Calculated properties

Experiment gives UAsS (P4/nmm) a volume of 20.41 Å³/atom (diffraction). At the PBEsol level, UAsS (P4/nmm, No. 129) shows a V/N of 19 Å^3/atom.
According to HSE06, Ba2CuAs (Fm-3m) has a V/N of 31 Å^3/atom.
According to SevenNet-l3i5 (machine-learned potential), SrAuSi (P-6m2, No. 187) has a V/N of 25 Å^3/atom.
At the PBEsol level, CrTi2HfC2N2 (Cm, No. 8) ((2,2) superlattice) shows a V/N of 10 Å^3/atom.
According to r²SCAN, La2Rh2Pd2BiSbAs2 (P4mm, No. 99) ((1,1) superlattice) has a V/N of 21 Å^3/atom.
According to HSE06+D3, ordered GaSe0.5S0.5 (P63mc, No. 186) has a V/N of 24 Å^3/atom.
At the MACE-MPA-0 (machine-learned potential) level, TiGeO4 (P21, No. 4) ((4,4) superlattice) shows a V/N of 19 Å^3/atom.
At the r²SCAN level, SrMgPd2Si2 (P-3m1, No. 164) shows a V/N of 19 Å^3/atom.
At the HSEsol level, ordered Hf0.5Ti0.5W2N (P4mm, No. 99) ((1,1) superlattice) shows a V/N of 13 Å^3/atom.
According to r²SCAN, ordered CuAsSe0.5S0.5 (P21/c, No. 14) ((2,2) superlattice) has a V/N of 20 Å^3/atom.
According to PET-OMat-S (machine-learned potential), Zr2Co2Ni (Immm, No. 71) has a V/N of 15 Å^3/atom.
At the PBEsol level, ordered HfTiTe1.5Se1.5 (Pm, No. 6) ((1,1) superlattice) shows a V/N of 23 Å^3/atom.